First-principles data

## pyrochlore In2Si2O7, +2% (001) biaxial strain, out-of-plane dimension fixed
GGA-PBEsol results
remark: doubtful: two programs disagree under PBEsol
energy relative to the unstrained cell: 12.68 meV/atom

## Pb7SnS6Se2 [#10], (100)-plane biaxial strain: +3%
GGA-PBEsol results
theoretical band gap: 0.00 eV

## Co6BGe2 [P-62m]
PBEsol+SOC results
magnetic moment: 0.59 μB/atom

## Co5PtCu [#107]
GGA-PBEsol results
volume: 11.3 Å³/atom

## downeyite (SeO2)
HSE06+D3(BJ) results
theoretical smallest direct gap: 5.311 eV
median energy of the optical transitions: 8.553 eV

## Nb3Ta5 [P4/mmm]
LDA results
remark: doubtful: it includes the strain energy of another functional's geometry
formation energy: 0.02 eV/atom

## GaSe [#225]
HSE06 results
density of states within about 0.2 eV of the Fermi level: 0.400 states/eV per atom
mean Fermi velocity: 9.778 10⁵ m/s

## SrAg2Se2 [#15]
SevenNet-l3i5 (machine-learned potential) results
remark: without LO-TO splitting
highest zone-center phonon: 181 cm-1

## Ca2Al2Te5 [#164]
PET-MAD-S 1.6+D3(BJ) (machine-learned potential) results
bulk modulus: 31 GPa

## Ta2WGe2 [#127]
SOGGA results
theoretical band gap: 0.00 eV

## Ca2FeNi3P4 [#115]
HSE06 results
remark: not the ground state; doubtful: the cell isn't fully relaxed
density of states within about 0.2 eV of the Fermi level: 0.238 states/eV per atom
spin polarisation near the Fermi level: -2.87 %
largest spin moment on one atom: 3.259 μB

## C6H2Cl2O4 [#14], 3 GPa
r²SCAN+D3(BJ) results
lowest optical phonon at the zone centre (negative if imaginary): 82.64 cm⁻¹

## Na4Ag2I5Cl [#12]
r²SCAN results
formation energy: -1.25 eV/atom

## C6H10Cl4N4Pt [P-1], at 1.5 GPa
PET-OMAD-S+D3(BJ) (machine-learned potential) results
volume: 10.7 Å³/atom
measured: C6H10Cl4N4Pt (P-1) at ambient pressure: volume = 12.15 Å³/atom (293 K, diffraction)

## MgAl2O4 spinel [#227], uniaxial strain ∥ [111]: -0.75%
MACE-MPA-0 (machine-learned potential) results
energy relative to the unstrained cell: 0.577 meV/atom
uniaxial stress, positive in tension: -2.536 GPa

## LiLu2FeO6 [#148], spiral order, spins rotating in 120° steps
r²SCANh results
largest spin moment on one atom: 2.552 μB
energy relative to the parallel start: -5.966 meV per Fe atom